crystal	symmetry	case	theory	remark	result	lab value
Cd3In2Al	Cmmm, #65	-2.4% biaxial strain in the (001) plane	DFT-PBEsol	-	density of states within about 0.2 eV of the Fermi level 0.365 states/eV per atom; mean in-plane stress, positive in tension -2.446 GPa	-
Ag2AlInO4	P2/m	-	SCAN	-	hole mass (harmonic mean over directions) 0.740 m_e	-
TiSn2PtS8	Cm	-	vdW-DF2	doubtful: it includes the strain energy of another functional's geometry	formation energy -0.60 eV per atom	-
WO2 (tungsten(IV) oxide)	Pbcn, #60	on the lattice of TiO2	TASK	-	theoretical band gap 0.00 eV	-
LiIn3Sb2Te2	P-4m2	-	SCAN+rVV10	-	mean electron effective mass 0.05 electron masses	-
In7Pb5	Pmm2, #25	+2.25% biaxial strain in the (001) plane, other dimensions held	HISS	-	theoretical band gap 0.00 eV	-
In6GaAs7	R3	-	GAM	-	volume 30.0 Å³ per atom	-
Ni2Pt	P-3m1, #164	on the lattice of Ir2Pt	DFT-PBEsol	-	net magnetic moment 0.57 μB per atom	-
Rb3MnO4	I-42m, #121	-	TM	-	hole mass (harmonic mean over directions) 4.684 m_e; largest spin moment on one atom 1.579 μB	-
NaAsF4	Pmn2_1, #31	-	DFT (r2SCAN)	doubtful	hole mass (harmonic mean over directions) 3.317 m_e	-
Cs5CuAs2	R-3m, #166	-	MACE-MPA-0 (machine-learned potential)	-	shear modulus (Hill average) 4.76 GPa; Young's modulus (Hill average) 12.83 GPa; elastic constant C11 26.68 GPa; elastic constant C12 10.96 GPa; elastic constant C13 4.14 GPa; elastic constant C33 33.35 GPa	-
SnSbSe	Pnna	-	TASK	-	theoretical smallest direct gap 1.683 eV	-
orthorhombic ZnGeN2	Pna21	+1% uniaxial strain along [001]	DFT (r2SCAN)	-	lattice constant a 5.442 Å; lattice constant b 6.420 Å; lattice constant c 5.245 Å; density 6.017 g/cm³; mean distance to the nearest neighbour 1.903 Å; shortest distance from Ge to its first shell of neighbours 1.857 Å	ZnGeN2 (Pna21): a = 5.454, b = 6.441, c = 5.194 Å (diffraction, on the paper's own axes)
ScCd2TaO6	P4/mmm, #123	-	MACE-MPA-0 (machine-learned potential)	-	elastic constant C11 319.8 GPa; elastic constant C12 90.64 GPa; elastic constant C13 97.49 GPa; elastic constant C33 299.6 GPa; elastic constant C44 -254.9 GPa	-
BaAu3Cu2	P6/mmm, #191	-	DFT-PBEsol	-	lowest optical phonon at the zone centre (negative if imaginary) 64.94 cm⁻¹	-
LaPdZn	Pnma, #62	-	DFT (r2SCAN)	-	longest distance from Zn to its first shell of neighbours 2.771 Å	-
ScInPbCl6	P312, #149	-	SevenNet-l3i5 (machine-learned potential)	-	bulk modulus 14 GPa	-
SbGaO3	Pm-3m, #221	-	DD-r²SCANH	-	theoretical band gap 1.94 eV	-
Co2Pt	P-3m1, #164	-	r²SCAN-L	-	net magnetic moment 1.28 μB per atom	-
NbMoWPt2Si6	P1, #1	P1 order with 0% unlike pairs	DFT-PBEsol	-	volume 14.3 Å³ per atom	-
Pb2CdSnSe4	P3m1, #156	-	hybrid DFT (HSE06)	-	theoretical smallest direct gap 1.723 eV	-
chalcopyrite lithium gallium diselenide	-	-	DFT-PBEsol	-	formation energy -0.88 eV per atom	-
SrFeAlSe4	P4/nbm, #125	at 1 GPa	WC	-	density of states within about 0.4 eV of the Fermi level 0.428 states/eV per atom; spin polarisation near the Fermi level -9.47 %; largest spin moment on one atom 3.278 μB	-
MgAg2SiSe4	I-42m	-	DFT-PBEsol	-	volume 24.6 Å³ per atom	-
Sr2CoPd3Ga4	P-4m2, #115	-	DFT (r2SCAN)	-	volume 19.6 Å³ per atom	-
Hf4MoWPb2	P4/mmm, #123	+3% biaxial strain in the (100) plane, other dimensions held	MACE-MPA-0 (machine-learned potential)	-	energy relative to the unstrained cell 24.59 meV/atom; mean in-plane stress, positive in tension 5.672 GPa	-
Fe4PtCo3	C2/m, #12	-	DFT-PBEsol	-	net magnetic moment 1.89 μB per atom	-
RbTlAg2Te2	P-3m1, #164	-	PET-MAD-S 1.6 (machine-learned potential)	-	bulk modulus 27 GPa	-
KIrSe2	P-3m1, #164	-	SevenNet-0 (machine-learned potential)	-	formation energy -0.62 eV per atom	-
Hf2ZrSiC4	P3m1, #156	P3m1 order with 30% unlike pairs	hybrid DFT (HSE06)	-	energy relative to the P3m1 order with 20% unlike pairs 0.432 meV/atom	-
Mn7Ni	Pmmm, #47	+3% biaxial strain in the (001) plane	DFT (r2SCAN)	doubtful	density of states within about 0.2 eV of the Fermi level 0.973 states/eV per atom; spin polarisation near the Fermi level -11.02 %; largest spin moment on one atom 2.926 μB	-
Y2Al3BN6	R3, #146	-	HSE06+BSE	-	refractive index at 589 nm with excitons 2.500	-